Formula, Space group, Case, measured, Theory, Bulk modulus B0 [GPa]
Al2PN, P-4m2, -, -, PET-OMAD-S (machine-learned potential), 123
fluorite-type SrF2, -, -, "bulk modulus 71.37 GPa (298 K, ultrasonic pulse superposition)", PBEsol, 74
zinc-blende GaP, F-43m, -, "bulk modulus 88.2 GPa (300 K, from measured elastic constants)", PBEsol, 85
Ca2AsI, R-3m, -, -, PET-OMAD-S (machine-learned potential), 30
HfCu2Al, Fm-3m, on the lattice of TiCu2Al, -, PET-OMAD-S (machine-learned potential), 196
rock-salt NaCl, Fm-3m, -, bulk modulus 24.1 GPa, PBEsol, 26
WZrN, P4/nmm, -, -, PBEsol, 179
PdNi3, P63/mmc, -, -, PBEsol, 217